Q: What does HSE06 give for CaAl2SiN4 (I-42m)?
A: The ΔHf is -1.25 eV/atom.

Task: estimate the r2SCAN result for Cd3IrO6 (R-3).
Answer: ΔHf -1.05 eV/atom

Q: What does r2SCAN give for LaNiRuGe2 (I-4m2)?
A: The ΔHf is -0.68 eV/atom.

Task: estimate the r2SCAN result for dilithium cuprate (C2/m).
Answer: ΔHf -1.52 eV/atom
In the lab, Li2CuO2 (Immm) shows a formation enthalpy of -780.6 kJ/mol (powder, 298 K, HCl solution calorimetry at room temperature).

Task: estimate the r2SCAN result for Nb6PdGa (Pm-3).
Answer: ΔHf -0.20 eV/atom

Q: What does r2SCAN give for Zn2BeO3 (Imm2)?
A: The ΔHf is -2.02 eV/atom.

Q: What does r2SCAN give for Sc4In2O9 (P-3c1)?
A: The ΔHf is -3.15 eV/atom.

Task: estimate the r2SCAN result for Ag3P2O7 (Imma).
Answer: ΔHf -1.50 eV/atom

Task: estimate the r²SCAN+rVV10 result for Sc5Se7 (C2/m).
Answer: ΔHf -1.92 eV/atom

Q: What does r2SCAN give for HfNb5B6 (C2/m)?
A: The ΔHf is -0.66 eV/atom.

Q: What does r²SCAN+rVV10 give for dithallium tritelluride (C2/c)?
A: The ΔHf is -0.23 eV/atom.
In experiments on it, the formation enthalpy is -0.187 eV per atom (at 298 K, by electromotive force measurements).

Task: estimate the r2SCAN result for La32AsN31 (Pm-3m).
Answer: ΔHf -1.51 eV/atom

Task: estimate the HSEsol result for ordered Mg0.875Cd0.125Ga2Te2Se2 (C2).
Answer: ΔHf -0.72 eV/atom

Task: estimate the r²SCAN+rVV10 result for Mg2In2Te2Se3 (P-3m1).
Answer: ΔHf -0.91 eV/atom

Q: What does r2SCAN give for Ag2ZnSnS4 (I-42m)?
A: The ΔHf is -0.48 eV/atom.

Q: What does r2SCAN give for Cu2GeSeS2 (Imm2)?
A: The ΔHf is -0.38 eV/atom.

Q: What does r2SCAN give for Ra2Mg16Ga (R3m)?
A: The ΔHf is -0.04 eV/atom.

Task: estimate the r2SCAN result for ScAl2CON (R-3m).
Answer: ΔHf -1.81 eV/atom

Q: What does r²SCAN+rVV10 give for sodalite-type C4A3?
A: The ΔHf is -3.31 eV/atom.

Q: What does r2SCAN give for Ni5Cu4 (P-3m1)?
A: The ΔHf is 0.01 eV/atom.

Q: What does r2SCAN give for rock-salt HfC (Fm-3m) (no spin)?
A: The ΔHf is -1.09 eV/atom.
Experimentally, HfC (Fm-3m) has a formation enthalpy of -230.1 kJ/mol, or -1.192 eV/atom (298 K).

Q: What does r2SCAN give for Zr2Ta3Ge4 (P21/c)?
A: The ΔHf is -0.68 eV/atom.

Q: What does HSEsol give for indium(II) telluride (I4/mcm)?
A: The ΔHf is -0.35 eV/atom.
In the lab, InTe (I4/mcm) shows a formation enthalpy of -71.2 kJ/mol (298.15 K, direct synthesis in a calorimetric bomb).

Task: estimate the r2SCAN result for LaAg2In (Fm-3m).
Answer: ΔHf -0.40 eV/atom